PtAu3Pd3Al (C2/c) was studied in PBEsol, where its lowest optical phonon at the zone centre (negative if imaginary) equals 37.69 cm⁻¹.
Experimentally, PuCo2 (Fd-3m) has a volume of 14.55 Å³/atom (diffraction). Within r2SCAN, PuCo2 (Fd-3m) (remark: doubtful) is found to have a volume of 15 Å³ per atom.
CaMgAu2Si2 (P-3m1) was studied in vdW-DF-C09, where its density of states within about 0.2 eV of the Fermi level equals 0.331 states/eV per atom.
Within r2SCAN, KTlInTiCl6 (R3) (-1% biaxial strain in the (11-20) plane) is found to have a volume of 29 Å³ per atom.
ScOF (Pmmn) was studied in GW (G0W0@HSE06), where its theoretical smallest direct gap equals 7.958 eV.
Within HSE06, rhombohedral Mg2SnHg2S5 (#160) (at 12 GPa) is found to have a theoretical band gap of 0.0 eV.
In experiments on unstrained Zn3P2 (P42/nmc), the volume is 18.59 Å³/atom (diffraction). alpha-Zn3P2 (P42/nmc) (+2.4% uniaxial strain along [001]) was studied in r2SCAN, where its volume equals 18 Å³ per atom.
Within PBEsol, PdAu (Pm-3m) is found to have a volume of 16 Å³ per atom.